DFT results

As measured, Fe3C (cementite, Pnma) has a saturation magnetisation of 1.2 T (saturation induction, approximate). According to r²SCAN, Fe3C (space group P6322) has a largest atomic moment of 2.31 μB, a magnetisation of 2.00 T, a size of the spin polarisation at Fermi level of 45 % and a lead of parallel spins over the best other order of 27 meV per magnetic atom.
At the r²SCAN level, GeRh₇ (space group Cmmm, #65) shows a formation energy of -0.10 eV per atom.
At the r²SCAN level, the (1 1 0) surface plane of As₂Sc₃Te (space group I4/mmm, #139) shows a surface energy of 0.51 J/m².
At the r²SCAN level, the (2 1 0) surface plane of BCa₂FN₂ (space group Pnma, #62) shows a surface energy of 0.67 J/m².
According to r²SCAN, the (101̄2) surface plane of CHf₂Tl MAX phase has a work function of 3.53 eV.
According to r2SCAN with independent particles and HSE06's gap, where absorption reaches 1 per μm, InGa2AlO6 (space group C2/c) (remark: by direct transitions alone, 0.15 eV above the indirect gap) has a photon energy at which absorption reaches 1 per μm of 3.99 eV.
At the r2SCAN+U+rVV10 level, TiNb3O6 (space group R-3) shows a density of 5.40 g/cm³ and an energy above competing phases of -38 meV/atom.
According to DD-RSH-CAM with spin-orbit coupling, ordered Sr₀.₅Ca₀.₅O₂ (space group C2, #5) has a calculated excess of the least direct gap over the band gap by DD-RSH-CAM of 0.53 eV.
Experiment gives SrZrO3 (Pnma) a formation enthalpy of -1767.3 kJ/mol, or -3.6634 eV/atom (298 K). According to PBE0, orthorhombic perovskite strontium zirconium trioxide (space group Pnma, #62) has a formation energy of -3.44 eV per atom.
According to r²SCAN, B₆ErMn₂ (space group Immm, #71) (wavelength: 633, thickness: 10) has a yellowness b* of 4, a chroma C* of 4, a share of sunlight that a flat surface absorbs of 45 %, a transmittance of daylight through a film 10 nm thick of 25 %, a width of the hyperbolic range of photon energy of 0.00 eV and a contrast of the reflectance between polarisations at 633 nm of 9 points.
According to r²SCAN, ilmenite-type magnesium metastannate (space group R3̄, #148) has a lattice thermal conductivity in its best direction at 300 K by the Boltzmann equation in r2SCAN of 14.05 W/(m K).
According to r2SCAN+rVV10, Bi₄O₄Se₃ (space group Cm, #8) has a volume of 19.5 Å³ per atom.
According to r²SCAN, Ca₂InN (space group Cmcm, #63) has a formation energy of -0.84 eV per atom.
According to r2SCAN+rVV10, INZn₂ (space group Pnma, #62) has a density of 5.78 g/cm³, an energy above competing phases of -55 meV/atom and a cohesive energy of 2.74 eV/atom.
At the r²SCAN level, FeMo₄Ta₅ (space group R3̄m, #166) (wavelength: 633, thickness: 10) shows a yellowness b* of 3, a chroma C* of 4, a share of sunlight that a flat surface absorbs of 36 %, a transmittance of daylight through a film 10 nm thick of 21 %, a width of the hyperbolic range of photon energy of 0.00 eV and a contrast of the reflectance between polarisations at 633 nm of 1 points.
At the strained cells' levels (r2SCAN, without spin-orbit coupling) level, P₈Sr₅ (space group C2/m, #12) shows a holes' deformation potential of 2.1 eV.
Experiment gives GeS (alpha-SnS type, Pnma) a bulk modulus of 40.7 GPa. At the r2SCAN+rVV10 level, germanium(II) sulfide (space group Cmcm, #63) shows a bulk modulus of 29 GPa.
At the r²SCAN level, the (0001) surface plane of Hf₂Te₃ (space group R3̄, #148) shows a work function of 3.47 eV.
According to PBE0, F₇PbTa (space group P2₁/m, #11) has a static dielectric constant of 27.1.
According to HSE, ZnMoO2 (space group C2/m) has a calculated least direct gap of 1.64 eV, a calculated band gap with spin-orbit coupling of 1.10 eV, a density of 7.00 g/cm³ and an energy above competing phases of 231 meV/atom.
Experimentally, SrY2O4 (Pnma) has a thermal conductivity of 7.6 W/(m K) (polycrystal, 300 K, 98.8% dense, laser flash). According to Boltzmann equation in r2SCAN, SrY2O4 (space group Pnma) (temperature: 300) has a mean lattice thermal conductivity at 300 K by the Boltzmann equation in r2SCAN of 4.41 W/(m K), a lattice thermal conductivity in its worst direction at 300 K by the Boltzmann equation in r2SCAN of 2.87 W/(m K), a ratio of the best direction's lattice thermal conductivity to the worst's at 300 K by the Boltzmann equation in r2SCAN of 2.48, a mean width of the phonons, as a share of their frequency, in r2SCAN at 300 K of 2.4 % and a share of the lattice thermal conductivity that is tunnelling between modes at 300 K by the Boltzmann equation in r2SCAN of 10.64 %.
At the r²SCAN level, FeGeTb (space group P4/nmm, #129) shows a formation energy of -0.56 eV per atom.
According to r²SCAN, Sc3GeN2 (space group P21/m) (no spin) has a formation energy of -1.53 eV per atom.
At the r²SCAN level, the (1 0 1) surface plane of Al₂GaTi (space group I4/mmm, #139) shows a work function of 4.52 eV.
According to r²SCAN, Co₇Ni₃ (space group Amm2, #38) has a largest atomic moment of 2.02 μB, a magnetisation of 1.64 T, a size of the spin polarisation at Fermi level of 65 % and a lead of parallel spins over the best other order of 60 meV per magnetic atom.
According to the bands' velocities (r2SCAN, with PBEsol's spin-orbit correction), K₂Pd₂Sn (space group P3̄m1, #164) has a plasma energy in r2SCAN of 4.03 eV.
According to r2SCAN+U with independent particles and r2SCAN+U's gap, at long wavelengths, xanthiosite (trinickel bis(arsenate)) (space group P2₁/c, #14) (gap: own, wavelength: 589, thickness: 50) has a long-wave refractive index by independent particles of 1.99 and a long-wave birefringence by independent particles of 0.061.
As measured, YPdTl (P-62m) has a volume of 21.67 Å³/atom (diffraction). According to r²SCAN, YPdTl (space group P-62m) has a volume of 22.2 Å³ per atom.
According to r2SCAN+U, CoLaO₄Sr (space group I4mm, #107) has a density of 6.53 g/cm³.
At the r²SCAN level, Pd₆SbSn (space group P4/mmm, #123) shows a formation energy of -0.43 eV per atom.
According to r2SCAN+rVV10, Li₂S₃Si (space group Cmc2₁, #36) has a formation energy of -1.21 eV per atom.
According to perturbation theory (r2SCAN), BeHg₂Te₃ (space group Cmc2₁, #36) has an electronic permittivity, as AMSET was given it of 10.2.